D019 Mg3Sn; r2SCAN meta-GGA; volume: 22.2 Å³ per atom
ordered Ge0.5Sn0.25Si0.25O2 [P1]; DFT (PBEsol); volume: 17.1 Å³ per atom
AgCu2Sn [Pmn21]; PET-OMAD-S (machine-learned potential); volume: 15.3 Å³ per atom
tantalum(IV) sulfide (TaS2) [R-3m]; PBE+D3(BJ); volume: 18.8 Å³ per atom [experiment: TaS2 (Fmm2): volume 35.06 Å³/atom (diffraction)]
WMoTe4 [Pmn21]; PBE+D3(BJ); volume: 24.6 Å³ per atom
rubidium hexafluorostannate (Rb2SnF6) [P-3m1]; SevenNet-l3i5 (machine-learned potential); volume: 18.2 Å³ per atom
cadmium(II) chloride (CdCl2) [R-3m]; r²SCAN+rVV10; volume: 24.5 Å³ per atom [experiment: volume 24.94 Å³/atom (diffraction)]
As5In6P [Pm]; DFT (PBEsol); volume: 27.8 Å³ per atom
Ba2O6RuTi [P4/mmm]; DFT (PBE); volume: 13.2 Å³ per atom
B2CoFe [Amm2]; SevenNet-l3i5 (machine-learned potential); volume: 7.9 Å³ per atom
BaCaLiMgZn2 [Pm]; DFT (PBE); volume: 26.0 Å³ per atom
carbon (C) [R-3m]; optB86b-vdW; volume: 8.9 Å³ per atom [experiment: C (Fd-3m): volume 5.67 Å³/atom (323 K, diffraction)]
Co3Au [Pm-3m]; DFT (PBEsol); volume: 12.1 Å³ per atom
CaCd2Sb2 [P-3m1]; DFT (PBEsol); volume: 27.9 Å³ per atom [experiment: volume 28.44 Å³/atom (diffraction)]
Mg5Se7Zn2 [Immm]; PET-OMat-S (machine-learned potential); volume: 20.5 Å³ per atom
In2PAs [Pmn21]; PET-OMat-S (machine-learned potential); volume: 28.0 Å³ per atom
Cu3Au-type Cu3Pt; revPBE; volume: 13.3 Å³ per atom
ordered Na0.75Li0.25S [P-6m2]; DFT (PBEsol); volume: 20.5 Å³ per atom
zincblende germanium carbide [F-43m]; DFT (PBE); volume: 12.2 Å³ per atom
ordered TiSi0.5Ge0.5 [C2/m]; PET-MAD-S 1.6 (machine-learned potential); volume: 15.2 Å³ per atom
Ge2Si9Sn [P31m]; r2SCAN meta-GGA; volume: 21.6 Å³ per atom
bismuth oxyselenide (Bi2O2Se) [I4/mmm]; SevenNet-0 (machine-learned potential); volume: 19.1 Å³ per atom [experiment: volume 18.49 Å³/atom (diffraction)]
ordered W0.75Mo0.25Si2 [Cmmm]; PET-OMAD-S (machine-learned potential); volume: 13.4 Å³ per atom
RbBiO2 [C2/c]; SevenNet-0 (machine-learned potential); volume: 23.0 Å³ per atom
Cd2HgSe3 [P3m1]; Stillinger-Weber (force field); volume: 27.8 Å³ per atom
PtBi2 [I4/mmm]; DFT (PBE); volume: 25.7 Å³ per atom [experiment: PtBi2 (Pa-3): volume 25.08 Å³/atom (diffraction)]
ordered Na3OCl0.5I0.5 [P4/mmm]; DFT (PBE); volume: 20.0 Å³ per atom
Hf2N5NbTaZr [Imm2]; DFT (PBE); volume: 11.4 Å³ per atom
ordered Al2Hf0.5Zr0.5O5 [Amm2]; MACE-MPA-0 (machine-learned potential); volume: 11.4 Å³ per atom
HfN2Sc [P4/mmm]; PET-MAD-S 1.6 (machine-learned potential); volume: 11.4 Å³ per atom
NbO7ScY2 [Cm]; MACE-MPA-0 (machine-learned potential); volume: 16.4 Å³ per atom
MoTi [Cmmm]; revPBE; volume: 16.3 Å³ per atom